First-principles data

| compound | space group | theory | result | measured |
|---|---|---|---|---|
| wurtzite ZnS | - | an optimally tuned hybrid with spin-orbit coupling | theoretical VBM–CBM gap 4.06 eV | band gap = 3.91 eV (2H, 2 K, gap at Gamma) |
| In2PtTe4 | I4/m | r2SCAN | formation energy per atom -0.41 eV atom⁻¹ | - |
| HgSe | P4_2/n | r²SCAN+rVV10 | cell volume per atom 29.9 Å3/atom | HgSe (F-43m): volume = 28.15 Å³/atom (diffraction) |
| BiSnNi3S2 | R-3m | r2SCAN | D_calc 7.88 g/cc; cohesion energy 3.95 eV atom⁻¹; total density of states (TDOS) at EF 0.27 per eV per atom | - |
| MoYI4Br2 | C2 | HSE06 | theoretical VBM–CBM gap 2.70 eV | - |
| MoMg2PbO6 | Cmcm | r²SCANh | theoretical direct band gap 2.87 eV; theoretical band-gap energy (incl. SOC) 2.85 eV; D_calc 5.25 g/cc; formation energy with respect to competing phases 83 meV atom⁻¹ | - |
| SnRbIO6 | P312 | PBE | formation energy per atom -1.01 eV atom⁻¹ | - |
| WVSr2O6 | I4/m | r²SCAN+U | largest site-resolved magnetic moment 1.49 Bohr magnetons; Js 0.00 T; energetic preference for ferromagnetism over the lowest-lying alternative ordering -28 meV per magnetic atom | - |
| AuAgCs2Cl6 | P-1 | HISS | theoretical Eg (HISS) 2.55 eV; theoretical Eg^dir − Eg (HISS) 0.03 eV | - |
| Bi2PtPdLa2 | R3m | HSE06 with spin-orbit coupling | Eg(HSE06) − Eg(HSE06+SOC) 0.21 eV | - |
| Ba4Ta2O9 | P63/mmc | r2SCAN | D_calc 6.59 g/cc; cohesion energy 6.52 eV atom⁻¹ | - |
| AgCsBr2 | P4/nmm | r²SCAN+rVV10 | cell volume per atom 34.6 Å3/atom | AgCsBr2 (Cmcm): volume = 33.86 Å³/atom (diffraction) |